r²SCAN+rVV10 predicts that ordered Sc$_{0.5}$In$_{0.25}$Ga$_{0.25}$N (R3m, #160) has a calculated bandgap of 1.40 eV. HSEsol+SOC predicts that CaAg3Al2 (Cmmm) has a calculated bandgap of 0.00 eV. HSE06 gives tetragonal iron hemiboride (at 4 gigapascals) a calculated bandgap of 0.00 eV. In experiments on Fe2B (I4/mcm) at ambient pressure, the band gap is 0 eV (a metal, no gap). DSH gives BeCu$_2$Br$_2$Cl$_2$ (Fmm2, #42) a calculated bandgap of 5.75 eV. LDA gives BiIn$_2$SbTe$_6$ (Cm, #8) a calculated bandgap of 0.00 eV. revTPSS gives Fr2CuAgO4 (Amm2) (+2% uniaxial strain along [100]) a calculated bandgap of 1.16 eV. DD-RSH-CAM gives NaScAg2Cl6 (R3) (-0.75% biaxial strain in the (0001) plane) a calculated bandgap of 6.28 eV. HSE06 predicts that SrNi$_2$As$_2$ (P-3m1, #164) has a calculated bandgap of 0.00 eV. Measurements on SrNi2As2 (I4/mmm) find a band gap of 0 eV (a metal, no gap).